Simulation summary

1. TiSnS4 (P2221), 2 + 2 superlattice: DFT-PBEsol atomic volume 25.4 Å^3/atom
2. Nb₂S₃ (P2₁/m): GFN1-xTB (tight binding) atomic volume 16.7 Å^3/atom
3. delafossite CuAlO₂ (R3̄m): SevenNet-l3i5 (machine-learned potential) atomic volume 10.2 Å^3/atom; vs experiment: volume 10.04 Å³/atom (diffraction)
4. CuInSeS (Pmm2), (1+1) SL: PET-MAD-S 1.6 (machine-learned potential) atomic volume 22.8 Å^3/atom
5. ScInTe2 (P-3m1), 1 + 1 superlattice: DFT-r2SCAN atomic volume 31.5 Å^3/atom
6. RhCo₄ (I4/m): MACE-MPA-0 (machine-learned potential) atomic volume 11.8 Å^3/atom
7. Hf2CrCd (P4/mmm): DFT-r2SCAN atomic volume 18.8 Å^3/atom
8. PdPtNi₂Ge₂ (P4mm), (1+1) SL: DFT-r2SCAN atomic volume 13.5 Å^3/atom